| Crystal | Space group | Case | Method | Result | expt. |
|---|---|---|---|---|---|
| monocalcium gallate | Fd-3m | - | vdW-DF-C09 | calculated E_g^dir 2.848 eV | - |
| cubic CdO2 | Pa-3 | - | HSE06 | calculated E_g^dir 3.087 eV | - |
| Tl2HgCl2 | I4/mmm | - | mBJ | calculated E_g^dir 3.353 eV | - |
| SnPb3S4 | R-3m | - | BEEF-vdW | calculated E_g^dir 0.461 eV | - |
| Cd2RbBO3BrCl | R3 | - | HSE06 | calculated E_g^dir 4.718 eV | - |
| Ga3AlSb4 | P-43m | at 4 GPa | r2SCANh | calculated E_g^dir 1.429 eV | - |
| PtN2O2 | R-3m | +1.5% biaxial strain in the (0001) plane | r2SCAN+D3(BJ) | calculated E_g^dir 2.381 eV | - |
| Al2GaAs3 | I-4m2 | under 3 GPa pressure | HSE06 | calculated E_g^dir 2.227 eV | - |
| K3LuBi2O8 | P-3m1 | - | DD-r2SCANH | calculated E_g^dir 4.195 eV | - |
| Mg2Rb2AsSb | P4mm | - | HSE06 | calculated E_g^dir 1.666 eV | - |
| SnBeLi2S4 | I-4 | lattice fixed to that of Li2BeSnSe4 | HSE12s | calculated E_g^dir 3.440 eV | - |
| Mg5CaAs4 | P-3m1 | (10-10) in-plane biaxial strain of -3% | HSE12 | calculated E_g^dir 2.289 eV; energy relative to the unstrained structure 13.56 meV atom⁻¹; avg. in-plane stress (+ = tension) -3.419 GPa | - |
| In2Sc3La2N7 | R3m | - | r2SCAN | calculated E_g^dir 1.220 eV | - |
| VAgBeO4 | I-4 | - | DD-RSH-CAM | calculated E_g^dir 5.230 eV | - |
| InGaS3 | Cmc21 | -3% uniaxial strain along [100] | r2SCAN+D3(BJ) | calculated E_g^dir 2.469 eV | unstrained InGaS3 (P61): band gap = 2.73 eV (imaging spectroscopic ellipsometry) |
| PbLiSb | P4/nmm | - | HSE06 | calculated E_g^dir 1.063 eV | - |
| GaAl6P4As3 | R3m | -1% biaxial strain in the (11-20) plane | rev-vdW-DF2 | calculated E_g^dir 1.517 eV | - |
| CdBaOSe | P63mc | (0001) in-plane biaxial strain of +0.75% | HSE06 | calculated E_g^dir 2.602 eV | - |
| Ca4B2O6BrCl | P3m1 | - | PBEsol | calculated E_g^dir 3.476 eV | - |
| BiLaBa2O6 | C2/m | - | HSE06 | calculated E_g^dir 3.713 eV | optical gap = 1.77 eV (monoclinic double perovskite, powder, diffuse reflectance) |
| magnesium tungsten oxide | Cmcm | - | sX-LDA | calculated E_g^dir 5.988 eV | MgWO4 (wolframite, P2/c): band gap = 4.06 eV (direct, optical absorption) |
| bismuth selenide iodide | P63mc | - | DD-RSH-CAM | calculated E_g^dir 2.380 eV | BiSeI (Pnma): smallest direct gap = 1.39 eV (film, room-temperature photoluminescence peak) |
| ZnAlAsS | R3m | -2.4% biaxial strain in the (0001) plane | PBEsol | calculated E_g^dir 1.124 eV | - |
| Al3InP3Sb | Pmm2 | (001) in-plane biaxial strain of +1.5% | DD-PBE0 | calculated E_g^dir 1.592 eV | - |